BLYP run on SrB4O7 (space group Pmn21) finished: cell volume per atom = 9 Å³ per atom [experiment: volume 8.37 Å³/atom (diffraction)]
BLYP run on YPtSb (space group F-43m) finished: cell volume per atom = 26 Å³ per atom [experiment: volume 23.05 Å³/atom (diffraction)]
DFT (PBE) run on copper cobalt tin sulfide (space group I-42m) finished: cell volume per atom = 20 Å³ per atom [experiment: volume 19.63 Å³/atom (diffraction)]
vdW-DF2 run on Ca5(BO3)3F (space group Cm) finished: cell volume per atom = 13 Å³ per atom [experiment: volume 12.59 Å³/atom (diffraction)]
r²SCAN-L run on cubic GaMo4S8 finished: cell volume per atom = 18 Å³ per atom [experiment: volume 17.77 Å³/atom (diffraction)]
r²SCAN+D4 run on C40 VSi2 (space group P6422) finished: cell volume per atom = 12 Å³ per atom [experiment: volume 12.82 Å³/atom (diffraction)]
MACE-MPA-0 (a learned potential that was trained on PBE), at its own relaxed structure and not DFT's run on HfAg (space group P4/nmm) finished: cell volume per atom = 19 Å³ per atom
BEEF-vdW run on Li2MoO3(TeO3) (space group P2_1/c) finished: cell volume per atom = 13 Å³ per atom [experiment: volume 12.17 Å³/atom (293 K, diffraction)]
HSE06+D3 run on Rb4Ge(P2Se6)2 (space group Pca2_1) finished: cell volume per atom = 28 Å³ per atom [experiment: volume 30.18 Å³/atom (293 K, diffraction)]
HSE06+D3 run on Li4GeS4 (space group Pnma) finished: cell volume per atom = 17 Å³ per atom [experiment: volume 18.59 Å³/atom (diffraction)]
r2SCAN meta-GGA run on delta′-LiAl3 (space group Pm-3m) finished: cell volume per atom = 16 Å³ per atom
r²SCANh run on SrCd2Sb2 (space group P-3m1) finished: cell volume per atom = 31 Å³ per atom [experiment: volume 30.04 Å³/atom (diffraction)]
r²SCAN+rVV10 run on YFe3 (space group R-3m) finished: cell volume per atom = 16 Å³ per atom
revPBE+D3 run on monoclinic chromium(III) chloride (remark: D3 may have made this false) finished: cell volume per atom = 21 Å³ per atom [experiment: CrCl3 (P3212): volume 22.60 Å³/atom (diffraction)]
r2SCAN meta-GGA run on Tl2Hg3Se4 (space group C2/c) finished: cell volume per atom = 29 Å³ per atom [experiment: volume 27.26 Å³/atom (293 K, diffraction)]
r2SCAN meta-GGA run on theta-copper dialuminide (space group I4/mcm) finished: cell volume per atom = 14 Å³ per atom [experiment: volume 14.96 Å³/atom (diffraction)]
DFT (PBEsol) run on cubic Y2O3 (space group Ia-3) finished: cell volume per atom = 15 Å³ per atom [experiment: volume 14.90 Å³/atom (295 K, diffraction)]
DFT (PBEsol) run on α-lithium orthoborate finished: cell volume per atom = 9 Å³ per atom [experiment: volume 8.74 Å³/atom (diffraction)]
r²SCAN+D3 run on RbBO2 (space group R-3c) finished: cell volume per atom = 16 Å³ per atom [experiment: volume 16.12 Å³/atom (293 K, diffraction)]
vdW-DF2 run on Nd3Ga3Ge2O10S3 (space group P-62c) finished: cell volume per atom = 17 Å³ per atom
SCAN run on Zn2Mo3O8 (space group P6_3mc) finished: cell volume per atom = 11 Å³ per atom [experiment: volume 11.00 Å³/atom (18 K, diffraction)]
HSE06 hybrid DFT run on full-Heusler Pd2MnSn finished: cell volume per atom = 17 Å³ per atom [experiment: volume 16.25 Å³/atom (diffraction)]
HSEsol run on pyrite-type ruthenium disulfide (space group Pa-3) finished: cell volume per atom = 14 Å³ per atom [experiment: volume 14.72 Å³/atom (diffraction)]
PBE+D3 run on tricobalt tetrasulfide (space group Fd-3m) (remark: D3 may have made this false) finished: cell volume per atom = 14 Å³ per atom [experiment: volume 14.84 Å³/atom (diffraction)]
revPBE run on beryllium aluminum silicate (space group P6/mcc) finished: cell volume per atom = 12 Å³ per atom [experiment: volume 11.64 Å³/atom (diffraction)]
B3LYP run on lanthanum calcium oxyborate (space group Cm) finished: cell volume per atom = 13 Å³ per atom [experiment: volume 13.01 Å³/atom (diffraction)]
BLYP run on BaHo2ZnO5 (space group Pnma) finished: cell volume per atom = 15 Å³ per atom [experiment: volume 13.85 Å³/atom (diffraction)]
vdW-DF2 run on cubic perovskite potassium magnesium fluoride finished: cell volume per atom = 13 Å³ per atom [experiment: volume 12.67 Å³/atom (diffraction)]
HSEsol run on gadolinium cuprate (space group I4/mmm) finished: cell volume per atom = 12 Å³ per atom [experiment: volume 12.75 Å³/atom (diffraction)]
r2SCAN meta-GGA run on rock-salt calcium telluride finished: cell volume per atom = 33 Å³ per atom [experiment: volume 31.93 Å³/atom (diffraction)]
rev-vdW-DF2 run on olivine cadmium orthogermanate finished: cell volume per atom = 14 Å³ per atom [experiment: volume 13.54 Å³/atom (diffraction)]
r2SCAN meta-GGA run on B2 nitinol finished: cell volume per atom = 13 Å³ per atom [experiment: TiNi (P21/m): volume 13.69 Å³/atom (diffraction)]